Simulation summary

Formula; Symmetry; System; observed; Functional; Remark; Result
orthorhombic cesium tin triiodide; Cmcm, No. 63; -; -; GW (G0W0 from r2SCAN); -; theoretical bandgap energy 2.90 eV
monoclinic SnAl7Ir2Ba2; P2/m, No. 10; -; -; DFT (PBEsol); without LO-TO splitting; highest Γ-point phonon frequency 470 cm^-1
rhombohedral CoRh4Si2; R-3m, No. 166; parallel spin configuration; -; HLE17; -; maximum spin magnetic moment on a single atom 1.931 μB
cubic ZnFeMnW; F-43m, No. 216; in the unit cell of WMnFeAl; -; DFT (PBEsol); -; net magnetization 0.21 μ_B/atom
monoclinic MoScMg2O6; C2/m, No. 12; -; -; PBEsol+DMFT; -; "largest screened d-shell local moment in the paramagnetic phase 0.830 μB; instantaneous d-shell moment (maximum over sites) 1.632 μB"
MgHgZn3Te5; Imm2; -; -; rSCAN; doubtful: it includes the strain energy of another functional's geometry; ΔEf -0.57 eV per atom
cubic manganese monogermanide; P213, No. 198; uniaxially strained by +1.5% along [001]; unstrained MnGe (B20, P213): ordered moment = 1.81 μB (for Mn, neutron powder diffraction); DFT-LDA; -; "average DOS within approximately ±0.2 eV of the Fermi level 0.453 states/eV per atom; spin polarization P close to the Fermi level -21.47 %; maximum spin magnetic moment on a single atom 2.255 μB"
tetragonal americium oxychloride; P4/nmm, No. 129; -; -; AM05+U; -; maximum spin magnetic moment on a single atom 6.116 μB
cubic HgNiC6N6; Fm-3m, No. 225; -; -; DFT (PBEsol); -; theoretical bandgap energy 2.71 eV
tetragonal SbSO; I4/mmm, No. 139; in the unit cell of BiSO; -; rSCAN; -; average DOS within approximately ±0.2 eV of the Fermi level 0.096 states/eV per atom
triclinic C23H6F10O2S2; P-1, No. 2; at a pressure of 1 GPa; -; r2SCAN+D3(BJ); doubtful: the cell isn't fully relaxed; reciprocal of the direction-averaged inverse hole effective mass 2.349 m0
hexagonal ZrHf; P-6m2, No. 187; ε_biax = +1% in the (0001) plane; -; DFT (PBEsol); without LO-TO splitting; highest Γ-point phonon frequency 136 cm^-1